Relaxed structures from a DFT study of interstitial Ni in MgF2 (P42/mnm)

They can include metastable forms and reference structures, such as a clean host or a free molecule. Learned potentials proposed many of the starting structures, and made any amorphous part.

A periodic cell (F52Mg26Ni, charge +2, atomic moments summing to 2 μB), relaxed in r2SCAN:
79
Lattice="9.2388 0 -3.0447 0 4.6194 -9.1341 4.6194 9.2388 0" pbc="T T T"
F 10.171 8.395 -10.656
Mg 11.546 11.464 -10.654
F 10.204 12.943 -10.724
F 8.276 5.536 -10.576
Mg 6.936 7.015 -10.646
F 8.312 10.086 -10.644
F 10.671 6.029 -9.177
F 12.479 12.466 -9.172
Mg 4.986 4.55 -9.133
Ni 2.312 4.62 -9.124
Mg 9.252 4.654 -9.089
F 6.035 6.109 -9.127
F 1.225 6.187 -9.126
F 3.238 7.798 -9.127
F 7.875 7.856 -9.128
Mg 4.622 9.24 -9.127
Mg 9.274 9.232 -9.11
F 6.005 10.681 -9.126
F 10.617 10.684 -9.104
F 8.019 12.293 -9.126
F 1.042 3.832 -7.782
F 3.583 5.407 -7.79
F 8.31 5.54 -7.61
Mg 6.97 6.987 -7.594
F 10.205 8.325 -7.61
F 5.569 8.376 -7.614
F 3.698 10.095 -7.596
F 8.341 10.079 -7.587
F 12.962 10.136 -7.617
Mg 6.949 11.382 -7.554
Mg 11.602 11.527 -7.59
F 5.599 3.722 -7.542
Mg 2.317 7.086 -7.545
F 3.2 3.212 -6.138
F 7.854 3.211 -6.075
Mg 4.62 4.598 -6.059
Mg 9.2 4.647 -6.089
F 10.622 6.02 -6.104
F 5.949 6.062 -6.132
F 3.29 7.804 -6.051
F 7.861 7.838 -6.062
Mg 4.645 9.223 -6.073
Mg 9.283 9.21 -6.077
F 10.63 10.647 -6.09
F 5.978 10.665 -6.058
Mg 2.312 2.31 -4.56
Mg 6.88 2.332 -4.575
F 0.916 3.718 -4.562
F 10.141 3.779 -4.577
F 3.68 5.497 -4.585
F 8.276 5.534 -4.557
Mg 6.908 6.938 -4.585
Mg 11.513 6.872 -4.572
F 10.172 8.318 -4.555
F 8.326 10.14 -4.559
F 12.885 10.138 -4.622
F 5.52 3.724 -4.55
Mg 2.335 6.922 -4.535
F 5.562 8.364 -4.535
F 3.266 3.194 -3.061
F 7.863 3.177 -3.061
Mg 9.207 4.628 -3.056
F 5.953 6.056 -3.069
Mg 9.23 9.204 -3.078
Mg 4.622 9.264 -3.062
Mg 8.878 0.07 -3.031
F 1.424 1.408 -2.982
F 6.002 1.393 -2.994
Mg 4.599 4.636 -3.049
F 10.606 6.003 -3.038
F 3.294 7.799 -2.989
F 7.81 7.831 -2.989
F 12.446 7.751 -3.039
Mg 2.295 2.476 -1.566
Mg 6.924 6.776 -1.575
F 5.545 3.765 -1.525
F 3.675 5.484 -1.507
F 3.58 0.789 -1.335
F 5.662 8.453 -1.326

A periodic cell (F52Mg26Ni, charge +4), relaxed in r2SCAN with forces of up to 0.11 eV/Å left:
79
Lattice="9.2388 0 -3.0447 0 4.6194 -9.1341 4.6194 9.2388 0" pbc="T T T"
F 10.258 13.005 -10.802
F 10.159 8.411 -10.695
Mg 11.557 11.386 -10.667
F 8.288 5.595 -10.556
Mg 6.99 7.151 -10.583
F 8.313 10.078 -10.616
Mg 5.137 4.544 -9.158
F 10.678 6.053 -9.206
F 6.006 6.18 -9.152
F 7.937 12.398 -9.15
F 12.457 12.51 -9.234
Ni 2.265 4.603 -9.144
Mg 9.238 4.716 -9.068
F 1.318 6.089 -9.142
F 3.246 7.754 -9.136
F 7.915 7.887 -9.071
Mg 4.625 9.223 -9.117
Mg 9.317 9.231 -9.101
F 6.014 10.682 -9.119
F 10.575 10.748 -9.125
F 1.253 3.86 -7.882
F 3.4 5.328 -7.932
F 12.928 10.138 -7.654
F 8.28 5.566 -7.618
Mg 6.98 7.02 -7.565
F 5.606 8.412 -7.608
F 10.281 8.359 -7.618
F 3.663 10.018 -7.586
F 8.398 10.098 -7.599
Mg 11.603 11.541 -7.62
F 5.558 3.736 -7.541
Mg 2.316 7.168 -7.515
Mg 6.957 11.283 -7.513
F 3.216 3.187 -6.156
F 7.87 3.262 -6.157
F 5.898 6.069 -6.162
Mg 9.197 4.694 -6.115
F 10.613 6.047 -6.12
Mg 4.656 9.209 -6.064
Mg 9.344 9.221 -6.096
F 10.651 10.697 -6.085
Mg 4.644 4.545 -5.993
F 3.351 7.757 -6.046
F 7.906 7.845 -6.035
F 5.938 10.69 -6.042
Mg 6.945 2.46 -4.662
F 12.913 10.2 -4.657
Mg 2.31 2.318 -4.565
F 0.931 3.753 -4.583
F 10.104 3.804 -4.576
F 3.65 5.452 -4.584
F 8.229 5.523 -4.572
Mg 11.534 6.799 -4.596
Mg 6.877 6.938 -4.611
F 8.346 10.129 -4.571
F 5.544 3.729 -4.504
Mg 2.365 6.92 -4.534
F 5.589 8.402 -4.519
F 10.322 8.38 -4.543
Mg 9.182 9.121 -3.167
F 3.316 3.141 -3.067
F 7.876 3.179 -3.064
Mg 9.18 4.67 -3.071
F 10.561 6.039 -3.054
F 5.894 6.074 -3.102
Mg 4.596 9.321 -3.102
F 6.143 1.305 -3.007
F 1.429 1.425 -2.968
Mg 4.577 4.635 -3.046
F 12.523 7.626 -3.041
F 3.357 7.783 -2.95
F 7.817 7.772 -2.978
Mg 12.397 9.451 -3.04
Mg 2.266 2.571 -1.602
Mg 6.888 6.668 -1.619
F 5.571 3.806 -1.534
F 3.639 5.404 -1.498
F 5.859 8.478 -1.26
F 3.415 0.698 -1.238

A periodic cell (F52Mg26Ni, charge +4, atomic moments summing to 1.9 μB), relaxed in r2SCAN with forces of up to 0.11 eV/Å left:
79
Lattice="9.2388 0 -3.0447 0 4.6194 -9.1341 4.6194 9.2388 0" pbc="T T T"
F 10.307 13.022 -10.764
F 10.168 8.403 -10.667
Mg 11.562 11.401 -10.657
F 8.267 5.605 -10.551
Mg 6.981 7.147 -10.586
F 8.297 10.082 -10.632
Mg 5.001 4.618 -9.176
Mg 9.295 4.648 -9.164
F 10.664 6.074 -9.174
F 12.507 12.457 -9.213
Ni 2.2 4.593 -9.137
F 1.302 6.11 -9.148
F 6.022 6.183 -9.142
F 3.253 7.78 -9.133
F 7.912 7.897 -9.063
Mg 4.621 9.227 -9.121
Mg 9.295 9.259 -9.104
F 6.004 10.655 -9.12
F 10.593 10.722 -9.117
F 7.892 12.398 -9.15
F 3.451 5.36 -7.884
F 1.157 3.81 -7.726
F 8.323 5.54 -7.654
F 5.576 3.759 -7.593
Mg 6.984 6.989 -7.582
F 5.604 8.392 -7.592
F 10.253 8.373 -7.598
F 3.672 10.023 -7.577
F 8.361 10.111 -7.578
F 12.94 10.124 -7.594
Mg 11.604 11.555 -7.635
Mg 2.323 7.119 -7.541
Mg 6.905 11.349 -7.524
F 7.877 3.266 -6.16
F 3.236 3.167 -6.13
Mg 4.61 4.577 -6.071
Mg 9.235 4.665 -6.128
F 5.936 6.065 -6.15
F 10.611 6.055 -6.124
Mg 9.324 9.239 -6.07
F 10.636 10.71 -6.098
F 3.324 7.783 -6.049
F 7.912 7.825 -6.043
Mg 4.645 9.215 -6.049
F 5.964 10.65 -6.019
Mg 6.933 2.466 -4.657
F 12.875 10.202 -4.664
Mg 2.326 2.304 -4.561
F 0.956 3.746 -4.591
F 5.531 3.751 -4.564
F 10.145 3.789 -4.587
F 3.659 5.48 -4.604
F 8.261 5.507 -4.593
Mg 11.53 6.81 -4.584
Mg 6.899 6.922 -4.593
F 8.347 10.121 -4.556
Mg 2.356 6.938 -4.544
F 5.582 8.369 -4.517
F 10.306 8.397 -4.507
F 3.307 3.163 -3.08
F 7.867 3.198 -3.071
Mg 4.586 4.633 -3.064
Mg 9.206 4.644 -3.063
F 5.923 6.047 -3.106
Mg 9.162 9.171 -3.076
F 6.146 1.331 -3.016
F 1.429 1.433 -2.991
F 10.566 6.029 -3.048
F 12.515 7.619 -3.045
F 7.849 7.749 -3.006
F 3.324 7.787 -2.97
Mg 4.65 9.276 -3.023
Mg 12.388 9.444 -3.033
Mg 2.313 2.504 -1.586
Mg 6.875 6.72 -1.601
F 5.564 3.802 -1.543
F 3.643 5.419 -1.521
F 5.788 8.45 -1.36
F 3.531 0.741 -1.336

A periodic cell (F52Mg26Ni), relaxed in r2SCAN with forces of up to 0.11 eV/Å left:
79
Lattice="9.2388 0 -3.0447 0 4.6194 -9.1341 4.6194 9.2388 0" pbc="T T T"
F 8.351 5.537 -10.66
Mg 6.963 6.958 -10.672
F 8.329 10.15 -10.666
F 10.152 8.332 -10.634
Mg 11.52 11.52 -10.627
F 10.134 12.942 -10.642
F 10.671 5.978 -9.154
Ni 2.322 4.606 -9.123
Mg 9.211 4.614 -9.115
Mg 4.786 4.731 -9.119
F 6.161 6.044 -9.124
F 1.301 6.135 -9.123
F 3.196 7.878 -9.131
F 7.842 7.876 -9.135
Mg 4.622 9.239 -9.127
Mg 9.226 9.255 -9.124
F 6.045 10.603 -9.128
F 10.63 10.626 -9.104
F 7.966 12.32 -9.114
F 12.363 12.507 -9.101
F 5.524 3.717 -7.586
F 8.368 5.565 -7.595
Mg 11.524 6.92 -7.61
Mg 2.361 6.975 -7.57
Mg 6.967 6.964 -7.582
F 5.527 8.326 -7.601
F 10.109 8.306 -7.613
F 3.714 10.152 -7.596
F 8.322 10.156 -7.586
F 12.967 10.182 -7.61
Mg 6.873 11.513 -7.564
Mg 11.54 11.551 -7.594
F 3.95 5.764 -7.518
F 5.274 12.713 -7.513
F 7.827 3.233 -6.08
F 3.185 3.263 -6.1
Mg 4.643 4.639 -6.063
Mg 9.236 4.611 -6.081
F 6.108 5.992 -6.058
F 10.646 5.981 -6.1
F 7.837 7.877 -6.064
F 12.369 7.874 -6.109
Mg 4.621 9.234 -6.074
Mg 9.248 9.247 -6.083
F 10.656 10.625 -6.085
F 3.181 7.897 -6.041
F 6.055 10.577 -6.039
Mg 2.312 2.312 -4.561
Mg 6.941 2.31 -4.57
F 0.875 3.676 -4.561
F 5.512 3.678 -4.559
F 10.155 3.696 -4.573
F 3.733 5.562 -4.558
F 8.371 5.552 -4.555
Mg 6.957 6.941 -4.555
Mg 11.517 6.897 -4.585
F 5.51 8.299 -4.561
F 10.113 8.294 -4.569
F 8.369 10.188 -4.561
F 12.964 10.15 -4.572
F 6.115 1.356 -3.063
F 7.847 3.238 -3.059
F 3.188 3.283 -3.081
F 6.063 5.962 -3.08
Mg 4.596 9.228 -3.06
Mg 9.269 9.246 -3.05
F 1.438 1.362 -3.023
Mg 4.623 4.626 -3.047
Mg 9.253 4.608 -3.04
F 10.641 5.984 -3.033
F 12.322 7.816 -3.041
F 7.812 7.88 -3.015
Mg 13.703 9.124 -3.047
F 3.958 1.139 -1.602
Mg 2.368 2.348 -1.557
Mg 6.881 6.889 -1.551
F 5.285 8.1 -1.609
F 5.527 3.706 -1.524
F 3.718 5.534 -1.52

A periodic cell (F52Mg26Ni, charge -2), relaxed in r2SCAN with forces of up to 0.11 eV/Å left:
79
Lattice="9.2388 0 -3.0447 0 4.6194 -9.1341 4.6194 9.2388 0" pbc="T T T"
F 8.158 9.98 -10.894
F 8.311 5.493 -10.676
Mg 6.94 6.912 -10.67
F 10.22 12.967 -10.716
F 10.151 8.466 -10.56
Mg 11.571 11.539 -10.646
Mg 4.606 4.526 -9.158
Mg 9.08 9.499 -9.164
F 8.567 11.579 -9.248
Mg 9.212 4.624 -9.142
F 6.075 5.974 -9.128
F 10.619 6.051 -9.125
F 1.096 6.461 -9.09
F 3.212 7.942 -9.136
F 7.806 7.876 -9.14
Mg 4.675 9.262 -9.149
F 6.085 10.602 -9.134
F 10.799 10.555 -9.111
F 12.355 12.525 -9.077
Ni 2.284 4.772 -8.77
Mg 7.032 11.711 -7.686
F 8.348 5.554 -7.611
Mg 6.922 6.929 -7.605
Mg 11.494 6.987 -7.641
Mg 2.317 7.072 -7.572
F 5.535 8.33 -7.601
F 10.075 8.362 -7.649
F 3.752 10.174 -7.635
F 13.008 10.215 -7.605
Mg 11.542 11.554 -7.6
F 5.554 3.738 -7.546
F 5.2 12.661 -7.462
F 3.944 5.897 -7.41
F 8.206 10.062 -7.443
F 7.852 3.225 -6.09
Mg 9.249 4.626 -6.109
Mg 4.62 4.677 -6.074
F 10.63 6.032 -6.122
F 7.854 7.795 -6.053
F 12.337 7.907 -6.146
Mg 9.233 9.205 -6.085
Mg 4.658 9.295 -6.1
F 6.062 10.64 -6.051
F 10.647 10.62 -6.099
F 3.259 3.251 -5.996
F 6.118 5.981 -6.035
F 3.184 7.977 -6.027
F 10.215 3.745 -4.655
Mg 2.322 2.306 -4.559
Mg 6.954 2.3 -4.596
F 0.894 3.707 -4.572
F 5.542 3.707 -4.565
F 8.377 5.515 -4.578
Mg 11.545 6.903 -4.596
F 5.536 8.318 -4.602
F 10.138 8.29 -4.588
F 12.954 10.121 -4.62
F 8.37 10.154 -4.566
F 3.709 5.593 -4.545
Mg 6.961 6.908 -4.521
F 6.123 1.355 -3.119
F 7.866 3.157 -3.096
F 3.199 3.276 -3.068
Mg 9.286 4.526 -3.076
Mg 4.637 4.64 -3.054
F 6.028 6.007 -3.079
F 10.647 5.989 -3.051
F 12.373 7.823 -3.082
Mg 4.612 9.217 -3.087
Mg 9.3 9.248 -3.072
F 1.433 1.364 -3.044
F 7.863 7.879 -3.049
F 4.011 1.167 -1.708
F 5.242 8.043 -1.72
Mg 2.373 2.247 -1.491
F 5.532 3.69 -1.546
F 3.722 5.54 -1.537
Mg 6.994 7.083 -1.413
Mg 4.586 9.112 -0.052

A periodic cell (F52Mg26Ni, charge -1, atomic moments summing to 0.9 μB), relaxed in r2SCAN:
79
Lattice="9.2388 0 -3.0447 0 4.6194 -9.1341 4.6194 9.2388 0" pbc="T T T"
Mg 6.948 6.94 -10.667
F 8.309 10.101 -10.714
F 10.177 12.97 -10.663
F 8.307 5.509 -10.638
F 10.171 8.379 -10.586
Mg 11.534 11.538 -10.631
Ni 2.316 4.614 -9.129
Mg 9.199 4.607 -9.116
Mg 4.738 4.691 -9.114
F 6.137 6.022 -9.115
F 10.643 5.987 -9.129
F 1.076 6.366 -9.131
F 3.195 7.893 -9.129
F 7.831 7.866 -9.129
Mg 4.622 9.24 -9.127
Mg 9.193 9.29 -9.123
F 6.05 10.585 -9.125
F 10.636 10.63 -9.105
F 8.183 12.107 -9.121
F 12.349 12.504 -9.075
F 5.552 3.737 -7.552
F 8.359 5.561 -7.592
Mg 2.326 6.93 -7.606
Mg 6.946 6.948 -7.579
Mg 11.517 6.935 -7.63
F 5.526 8.322 -7.597
F 10.099 8.318 -7.618
F 3.715 10.159 -7.599
F 12.961 10.179 -7.617
Mg 11.528 11.548 -7.589
Mg 6.902 11.566 -7.598
F 4.007 5.818 -7.457
F 8.293 10.112 -7.544
F 5.216 12.66 -7.464
F 7.839 3.23 -6.08
F 3.207 3.257 -6.066
Mg 4.647 4.648 -6.051
Mg 9.242 4.624 -6.088
F 10.641 6.006 -6.108
F 3.171 7.901 -6.058
F 7.84 7.852 -6.057
F 12.344 7.887 -6.138
Mg 4.619 9.238 -6.083
Mg 9.24 9.234 -6.077
F 10.644 10.629 -6.084
F 6.134 5.977 -6.029
F 6.062 10.581 -6.048
Mg 2.311 2.311 -4.56
Mg 6.954 2.311 -4.575
F 0.876 3.683 -4.561
F 10.187 3.746 -4.619
Mg 11.535 6.912 -4.587
F 5.51 8.29 -4.577
F 10.123 8.299 -4.572
F 12.933 10.125 -4.609
F 8.367 10.178 -4.559
F 5.52 3.681 -4.549
F 8.381 5.541 -4.549
F 3.734 5.571 -4.543
Mg 6.965 6.925 -4.535
F 1.416 1.365 -3.054
F 6.13 1.358 -3.089
F 7.846 3.229 -3.059
F 3.182 3.278 -3.072
F 6.073 5.959 -3.062
Mg 4.595 9.214 -3.07
Mg 13.748 9.162 -3.051
Mg 4.625 4.623 -3.037
Mg 9.287 4.572 -3.042
F 10.65 5.994 -3.037
F 12.345 7.835 -3.05
F 7.84 7.873 -3.037
Mg 9.281 9.254 -3.048
F 4.023 1.198 -1.651
F 5.228 8.037 -1.669
Mg 2.341 2.295 -1.524
F 5.528 3.7 -1.522
F 3.717 5.537 -1.523
Mg 6.916 6.935 -1.512

A periodic cell (F52Mg26Ni, charge +1, atomic moments summing to 1 μB), relaxed in r2SCAN with forces of up to 0.15 eV/Å left:
79
Lattice="9.2388 0 -3.0447 0 4.6194 -9.1341 4.6194 9.2388 0" pbc="T T T"
Mg 6.933 6.997 -10.654
F 8.322 10.1 -10.666
F 10.201 12.927 -10.72
F 8.281 5.551 -10.579
F 10.16 8.378 -10.632
Mg 11.549 11.482 -10.645
Mg 4.885 4.612 -9.188
F 10.651 6.013 -9.154
Ni 2.311 4.621 -9.127
Mg 9.222 4.62 -9.085
F 6.069 6.089 -9.113
F 1.222 6.187 -9.112
F 3.225 7.825 -9.109
F 7.853 7.872 -9.126
Mg 4.622 9.239 -9.127
Mg 9.242 9.252 -9.111
F 6.019 10.653 -9.145
F 10.621 10.653 -9.107
F 8.02 12.293 -9.142
F 12.41 12.473 -9.125
F 3.609 5.45 -7.743
F 5.564 3.738 -7.591
F 8.327 5.543 -7.587
Mg 2.299 7.036 -7.556
Mg 6.967 6.975 -7.592
F 10.169 8.331 -7.606
F 5.548 8.354 -7.607
F 3.714 10.116 -7.588
F 8.307 10.122 -7.59
F 12.955 10.138 -7.595
Mg 6.877 11.462 -7.562
Mg 11.566 11.536 -7.592
F 5.381 12.85 -7.568
F 3.187 3.227 -6.125
F 7.852 3.21 -6.077
Mg 4.61 4.609 -6.09
Mg 9.229 4.621 -6.08
F 10.633 6.011 -6.101
F 5.975 6.051 -6.115
F 3.257 7.817 -6.059
F 7.849 7.848 -6.063
Mg 4.635 9.22 -6.059
Mg 9.253 9.238 -6.085
F 10.63 10.649 -6.088
F 6.013 10.61 -6.038
Mg 2.312 2.31 -4.56
Mg 6.915 2.324 -4.573
F 0.899 3.695 -4.551
F 5.527 3.722 -4.57
F 10.176 3.738 -4.575
F 3.699 5.525 -4.593
F 8.311 5.526 -4.558
Mg 6.927 6.933 -4.575
Mg 11.515 6.884 -4.573
F 10.156 8.316 -4.579
F 12.916 10.12 -4.575
F 8.344 10.164 -4.569
Mg 2.316 6.926 -4.546
F 5.545 8.336 -4.528
F 7.861 3.206 -3.057
F 3.229 3.25 -3.082
Mg 4.608 4.641 -3.061
Mg 9.241 4.607 -3.054
F 5.985 6.044 -3.06
F 12.413 7.771 -3.053
Mg 9.261 9.239 -3.08
Mg 8.976 0.01 -2.978
F 1.437 1.393 -2.994
F 6.072 1.386 -3.04
F 10.628 5.989 -3.039
F 3.268 7.808 -3.006
F 7.832 7.844 -3.012
Mg 4.633 9.251 -3.03
F 3.863 1.01 -1.553
Mg 2.367 2.398 -1.558
Mg 6.945 6.824 -1.563
F 5.53 3.744 -1.534
F 3.695 5.505 -1.514
F 5.634 8.409 -1.377

A periodic cell (F52Mg26Ni, charge +3, atomic moments summing to 1 μB), relaxed in r2SCAN with forces of up to 0.17 eV/Å left:
79
Lattice="9.2388 0 -3.0447 0 4.6194 -9.1341 4.6194 9.2388 0" pbc="T T T"
F 10.288 13.013 -10.759
F 10.166 8.408 -10.676
Mg 11.564 11.4 -10.652
Mg 6.987 7.145 -10.584
F 8.299 10.085 -10.633
F 8.28 5.604 -10.547
Mg 5.008 4.618 -9.172
F 10.67 6.07 -9.186
F 7.885 12.403 -9.154
F 12.5 12.46 -9.221
Ni 2.192 4.597 -9.136
Mg 9.297 4.648 -9.136
F 1.302 6.112 -9.149
F 6.021 6.181 -9.147
F 3.25 7.771 -9.134
F 7.908 7.897 -9.074
Mg 4.629 9.22 -9.116
Mg 9.295 9.251 -9.099
F 6.007 10.661 -9.124
F 10.587 10.724 -9.12
F 3.445 5.357 -7.899
F 1.146 3.803 -7.727
F 8.319 5.541 -7.655
F 5.566 3.756 -7.593
Mg 6.996 6.993 -7.575
F 5.603 8.388 -7.6
F 10.255 8.375 -7.604
F 3.674 10.024 -7.582
F 8.361 10.118 -7.591
F 12.939 10.12 -7.614
Mg 11.608 11.548 -7.631
Mg 2.319 7.126 -7.533
Mg 6.909 11.345 -7.517
F 7.87 3.264 -6.156
F 5.933 6.06 -6.154
F 3.237 3.176 -6.135
Mg 4.62 4.575 -6.052
Mg 9.221 4.672 -6.131
F 10.608 6.055 -6.117
F 3.33 7.775 -6.053
Mg 4.657 9.206 -6.052
Mg 9.32 9.242 -6.078
F 10.633 10.713 -6.095
F 7.915 7.83 -6.04
F 5.967 10.651 -6.023
Mg 6.932 2.464 -4.665
F 12.891 10.204 -4.669
Mg 2.32 2.311 -4.563
F 0.954 3.742 -4.579
F 10.141 3.789 -4.583
F 3.656 5.477 -4.599
F 8.255 5.506 -4.583
Mg 11.527 6.812 -4.59
Mg 6.9 6.924 -4.604
F 5.533 3.748 -4.542
Mg 2.35 6.936 -4.54
F 5.586 8.369 -4.518
F 10.3 8.396 -4.509
F 8.351 10.132 -4.55
F 3.307 3.164 -3.073
F 7.874 3.187 -3.07
Mg 4.576 4.644 -3.061
Mg 9.202 4.654 -3.07
F 5.92 6.052 -3.102
Mg 9.165 9.168 -3.089
Mg 4.638 9.274 -3.053
F 6.164 1.318 -3.01
F 1.431 1.424 -2.983
F 10.569 6.035 -3.044
F 12.508 7.628 -3.043
F 3.328 7.783 -2.961
F 7.843 7.757 -2.996
Mg 12.426 9.454 -3.036
Mg 2.305 2.51 -1.593
Mg 6.876 6.716 -1.607
F 5.56 3.793 -1.547
F 3.645 5.419 -1.505
F 3.537 0.744 -1.34
F 5.785 8.451 -1.349

A periodic cell (F52Mg26Ni, charge +3, atomic moments summing to 2.9 μB), relaxed in r2SCAN with forces of up to 0.40 eV/Å left:
79
Lattice="9.2388 0 -3.0447 0 4.6194 -9.1341 4.6194 9.2388 0" pbc="T T T"
F 10.377 13.108 -10.826
F 8.178 5.494 -10.666
F 10.228 8.463 -10.675
Mg 6.999 7.125 -10.595
F 8.306 10.048 -10.627
Mg 11.596 11.36 -10.646
Mg 4.994 4.581 -9.166
Mg 9.247 4.674 -9.176
F 10.639 6.088 -9.219
F 7.942 12.377 -9.164
F 12.513 12.432 -9.221
Ni 2.07 4.595 -9.131
F 1.328 6.249 -9.145
F 6.005 6.168 -9.148
F 3.318 7.771 -9.142
F 7.957 7.84 -9.088
Mg 4.663 9.226 -9.111
Mg 9.318 9.234 -9.101
F 6.014 10.688 -9.115
F 10.569 10.757 -9.121
F 3.453 5.339 -7.884
F 1.188 3.802 -7.718
F 8.289 5.523 -7.671
F 5.599 3.766 -7.579
Mg 7 6.991 -7.577
Mg 2.347 7.136 -7.554
F 5.652 8.412 -7.591
F 10.293 8.389 -7.598
F 3.683 9.983 -7.567
F 8.376 10.066 -7.585
F 12.932 10.104 -7.602
Mg 11.616 11.546 -7.622
Mg 6.969 11.32 -7.524
F 3.251 3.169 -6.141
F 7.918 3.229 -6.15
Mg 4.612 4.604 -6.069
Mg 9.217 4.688 -6.148
F 5.925 6.09 -6.15
F 10.574 6.103 -6.114
F 3.363 7.744 -6.051
Mg 9.348 9.232 -6.072
F 10.637 10.719 -6.081
F 7.961 7.802 -6.027
Mg 4.679 9.196 -6.031
F 5.96 10.675 -6.041
Mg 6.954 2.481 -4.652
Mg 2.291 2.33 -4.568
F 0.959 3.781 -4.611
F 5.558 3.779 -4.574
F 10.176 3.858 -4.606
F 3.638 5.456 -4.586
F 8.241 5.493 -4.586
Mg 11.556 6.771 -4.591
Mg 2.352 6.926 -4.552
Mg 6.897 6.921 -4.599
F 8.303 10.11 -4.591
F 12.808 10.129 -4.572
F 5.607 8.389 -4.484
F 10.409 8.495 -4.384
F 3.335 3.124 -3.076
F 7.888 3.199 -3.067
Mg 4.606 4.62 -3.067
Mg 9.213 4.654 -3.074
F 5.928 6.056 -3.092
Mg 9.057 9.254 -3.061
Mg 11.977 9.313 -3.066
F 1.406 1.453 -2.963
F 5.992 1.46 -3.005
F 10.557 6.068 -3.042
F 12.569 7.566 -3.038
F 7.871 7.744 -2.994
F 3.321 7.768 -2.957
Mg 4.609 9.283 -3.007
Mg 2.301 2.547 -1.575
Mg 6.912 6.696 -1.598
F 5.61 3.823 -1.533
F 3.649 5.378 -1.517
F 5.801 8.426 -1.417
F 3.489 0.71 -1.319

A periodic cell (F52Mg26Ni, charge -1, atomic moments summing to 0.9 μB), relaxed in r2SCAN with forces of up to 0.11 eV/Å left:
79
Lattice="9.2388 0 -3.0447 0 4.6194 -9.1341 4.6194 9.2388 0" pbc="T T T"
Mg 6.93 6.915 -10.664
F 10.172 8.34 -10.659
F 8.31 5.488 -10.629
F 8.28 10.093 -10.638
Mg 11.542 11.539 -10.647
F 10.161 12.955 -10.64
F 5.973 6.083 -9.169
F 7.88 7.748 -9.168
F 12.497 12.408 -9.153
Mg 4.616 4.644 -9.141
Mg 9.27 4.573 -9.127
F 1.386 6.024 -9.097
F 10.629 6.021 -9.133
F 3.218 7.837 -9.125
Mg 4.611 9.236 -9.127
Mg 9.231 9.194 -9.146
F 10.601 10.642 -9.126
F 5.954 10.674 -9.125
F 7.862 12.445 -9.104
F 5.719 3.911 -7.719
F 8.115 9.916 -7.74
F 5.471 12.914 -7.658
F 8.312 5.483 -7.622
F 3.751 5.602 -7.636
Mg 2.312 6.933 -7.597
Mg 6.933 6.911 -7.638
Mg 11.537 6.926 -7.598
F 5.547 8.346 -7.617
F 10.112 8.274 -7.627
F 3.679 10.116 -7.607
F 12.982 10.159 -7.649
Mg 6.924 11.527 -7.593
Mg 11.554 11.559 -7.613
F 2.904 3.584 -6.175
F 10.916 10.336 -6.16
F 7.856 3.186 -6.074
Mg 9.217 4.607 -6.072
Mg 4.674 4.737 -6.081
F 10.617 6.013 -6.08
F 5.99 6.135 -6.087
F 7.866 7.712 -6.098
F 3.219 7.838 -6.073
Mg 9.153 9.146 -6.082
Mg 4.634 9.232 -6.086
F 5.975 10.672 -6.083
Ni 4.553 2.335 -5.824
Mg 11.524 6.921 -4.555
F 8.318 0.921 -4.519
Mg 2.321 2.262 -4.521
Mg 6.879 2.332 -4.549
F 0.891 3.688 -4.517
F 10.145 3.732 -4.535
F 8.309 5.516 -4.547
F 3.717 5.571 -4.534
Mg 6.922 6.943 -4.51
F 5.515 8.339 -4.538
F 10.115 8.289 -4.543
F 5.85 4.076 -4.41
F 7.953 9.73 -4.402
Mg 9.212 0.004 -3.035
F 6.001 1.374 -3
F 1.318 1.454 -2.984
F 3.201 3.242 -2.969
F 7.894 3.157 -3.012
Mg 4.618 4.646 -3.019
Mg 9.213 4.618 -3.03
F 10.613 6.018 -3.022
F 5.936 6.137 -2.962
F 3.208 7.832 -3.024
F 12.436 7.828 -3.047
Mg 9.21 9.204 -3.026
Mg 4.577 9.266 -3.028
F 7.909 7.701 -2.945
F 3.664 0.887 -1.51
Mg 2.282 2.311 -1.493
F 5.554 3.74 -1.506
F 3.674 5.523 -1.494
Mg 6.91 6.931 -1.467
F 5.537 8.375 -1.505
